First-principles data

Sb2STe2, 2D sheet, in-plane εxx = εyy = -2.4%
functional: PBE0@PBE
ionisation energy: 5.69 eV

olivine LiCdPO4, -2.25% [100] uniaxial strain
functional: DFT (PBEsol)
volume: 11.5 A^3/atom
experimental value: unstrained LiCdPO4 (Pna21): volume 11.54 Å³/atom (diffraction)

La2Mn3AuSi4 in P-4m2, #115
functional: DFT (PBE)
density of states within about 0.2 eV of the Fermi energy: 0.697 states/eV per atom
spin polarization near the Fermi level: -20.31 %
highest spin moment of any atom: 2.980 μB

Hf3ZrN4 in Cmmm
functional: SevenNet-0 (machine-learned potential)
remark: without LO-TO splitting
highest-frequency Γ mode without LO–TO splitting: 490 cm^-1

Hg2Mg3S4Se in R3m, #160, (0001) in-plane biaxial strain of +2%
functional: TPSS
average electron effective mass: 0.11 m_e

SiO2 in Ima2
functional: PBE+D3
calculated energy gap: 5.64 eV
experimental value: SiO2 (amorphous, fused silica): band gap 9.0 eV (298 K)

Ti4H5 in P-42m, #111, (001) in-plane biaxial strain of -1.5%
functional: DFT (PBE)
density of states within about 0.2 eV of the Fermi energy: 0.579 states/eV per atom
elastic strain energy: 1.636 meV/atom
average in-plane stress (tensile positive): -1.995 GPa

InPS4 in I-4, #82, (001) in-plane biaxial strain of +2%
functional: PBE0@PBE
calculated lowest direct bandgap: 4.284 eV
experimental value: unstrained InPS4 (I-4): band gap 3.44 eV